Computed values

When monoclinic ordered In0.5Ga1.5O3 (Cm, no. 8) is calculated with r2SCANh, the calculated Eg^dir is 3.47 eV, the calculated Eg^SOC is 3.24 eV, the crystal density is 6.03 g/cm^3 and the energy relative to the most stable decomposition products is 99 meV atom⁻¹. Experimentally, In0.5Ga1.5O3 (alloy) has a band gap of 4.55 eV (PLD film). Experimentally, In0.5Ga1.5O3 (alloy, monoclinic beta-Ga2O3 type (dominant), C2/m) has a band gap of 4.55 eV (film).
We ran DFT-HSE06 on orthorhombic Al1 Ga1 O3 (Pna21, no. 33) and found that its calculated Eg^dir is 5.48 eV, its crystal density is 5.01 g/cm^3 and its energy relative to the most stable decomposition products is 30 meV atom⁻¹. In the lab, Al1 Ga1 O3 (alloy, R-3c) shows a band gap of 6.45 eV (film, XPS energy-loss onset).
When monoclinic Ag1 Cu1 Hg1 S4 Si1 (Pc, no. 7) is calculated with DFT-HSE06, the calculated Eg^dir is 1.60 eV.
When tetragonal Cd4 S2 Se1 Te1 (I-42m, no. 121) is calculated with DFT-HSE06, the calculated Eg^dir is 1.56 eV, the crystal density is 5.23 g/cm^3 and the energy relative to the most stable decomposition products is 27 meV atom⁻¹.